MoO3 in Pna21 by HSE06@PBE → calculated minimum direct energy gap 3.235 eV; vs lab value: MoO3 (orthorhombic alpha-MoO3, Pnma): smallest direct gap 3.2 eV (nanostructure, diffuse reflectance spectroscopy)
MgSnO₂ in #99 by r2SCAN → calculated VBM–CBM gap 1.9 eV
Pb2HfTiO6 in Pmm2 by PBE → lowest optical phonon frequency at Γ (imaginary shown as negative) -46.08 cm⁻¹
Ru₂Cl₃Br₃ in #6, under biaxial strain of +1% in the (001) plane, other dimensions fixed by r2SCAN+D3(BJ)-ATM (remark: doubtful) → density of states N(E) averaged over approximately EF ± 0.4 eV 0.577 states/eV per atom
Mg3ZnS3Se in Pmm2 by PBEsol → maximum distance from S to its first-shell neighbors 2.463 Å
FeCoPd₂ in #225 by PBE → density of states N(E) averaged over approximately EF ± 0.2 eV 1.465 states/eV per atom, mean magnitude of the group velocity on the Fermi surface 2.244 10⁵ m/s, spin polarisation near the Fermi level -86.67 %, max. atomic spin moment ms 3.066 μB
VSe2, sheet, +1% biaxial strain in its plane by rSCAN → max. atomic spin moment ms 1.103 μB, strain energy 2.044 meV/atom, mean in-plane stress (σxx + σyy)/2 (negative in compression) 1.149 N/m
trinickel phosphide (Ni₃P) in #194 by SevenNet-l3i5 (machine-learned potential) → atomic volume 10 Å^3/atom; vs lab value: Ni3P (I-4): volume 10.98 Å³/atom (diffraction)
Ga₃AlO₆ in #8, uniaxial [010] strain of -2% by PBEsol → atomic volume 10 Å^3/atom
spinel iron orthotitanate in #227 by PBE → density of states N(E) averaged over approximately EF ± 0.4 eV 0.470 states/eV per atom, spin polarisation near the Fermi level -99.53 %, max. atomic spin moment ms 3.555 μB; vs lab value: Fe2TiO4 (phase not stated): ordered moment 4.2 μB (for Fe, 4.2 K)
GaSe, sheet, +1% uniaxial strain along a shortest lattice vector by r2SCAN → electron affinity χ 3.7 eV
Pt3Cu3Al2 in R-3m by r2SCAN → density of states N(E) averaged over approximately EF ± 0.2 eV 0.281 states/eV per atom